Calculated properties

MnW2Te4Se2 in P3m1, No. 156 / DFT (LDA) (remark: not the ground state) / density of states within about 0.2 eV of the Fermi level: 0.326 states/eV per atom / spin polarisation near the Fermi level: -46.15 % / largest spin moment on one atom: 2.686 μB
Cu3NiPd in C2/c, No. 15 / r²SCAN+rVV10 / volume: 11.8 Å³/atom
Au2Ge3 in P63/mmc / PET-OMAD-S (machine-learned potential) / shear modulus (Hill average): 10.21 GPa / Young's modulus (Hill average): 29.59 GPa / elastic constant C11: 114.9 GPa / elastic constant C12: 90.47 GPa / elastic constant C13: 79.65 GPa / elastic constant C33: 136.3 GPa
La2GeI2 in R-3m, No. 166, pressure: 8 GPa / rev-vdW-DF2 / change in volume: -16.51 %
RTP (TiRbPO5), pressure: 10 GPa / DFT (PBEsol) (remark: without LO-TO splitting) / highest zone-center phonon: 1151 cm-1
Sc3GaAl4N8 in Cm / evGW0@r²SCAN / theoretical smallest direct gap: 4.681 eV
RuMoNb6 in Fmmm, No. 69 / DFT (r2SCAN) / lattice constant a: 6.458 Å / lattice constant b: 6.460 Å / lattice constant c: 13.07 Å / density: 9.189 g/cm³ / mean distance to the nearest neighbour: 2.791 Å
corundum-type indium(III) sulfide, +1% [11-20] uniaxial strain / DFT (PBEsol) / volume: 22.0 Å³/atom [experiment: unstrained In2S3 (R-3c): volume = 21.83 Å³/atom (diffraction)]
YFe2Ge2 in I4/mmm, +1.5% biaxial strain in the (001) plane / PBEsol+DMFT / largest lasting moment of a d shell in the paramagnet: 0.503 μB / largest instantaneous moment of a d shell: 1.802 μB / mass enhancement of the quasiparticles: 1.565
In3Ag7 in C2/m, No. 12 / DFT (r2SCAN) / formation energy: -0.04 eV/atom
InVTiC in P63mc, No. 186 / DFT (r2SCAN) / bulk modulus: 138 GPa
Hf4Ba5O13 in I4/mmm, No. 139 / DFT (r2SCAN) / lattice constant a: 4.162 Å / lattice constant c: 38.43 Å / density: 8.025 g/cm³ / mean distance to the nearest neighbour: 2.248 Å / shortest distance from Hf to its first shell of neighbours: 2.069 Å / longest distance from Hf to its first shell of neighbours: 2.107 Å
CrZr6Sb2 in P-62m, No. 189, -0.5% [1-100] uniaxial strain / DFT (PBEsol) / density of states within about 0.2 eV of the Fermi level: 0.892 states/eV per atom / energy relative to the unstrained cell: 0.179 meV/atom / uniaxial stress, positive in tension: -0.557 GPa
CrNa3O8 in I-42m, No. 121 / RS-DDH / largest spin moment on one atom: 1.437 μB
CuLa2LiO2S2 in P-4m2, No. 115 / vdW-DF-C09 (remark: doubtful) / electron effective mass: 0.51 m_e
CoTlAgCl4 in I-4, No. 82, ↑↑↓ / hybrid DFT (HSE06) / theoretical band gap: 3.83 eV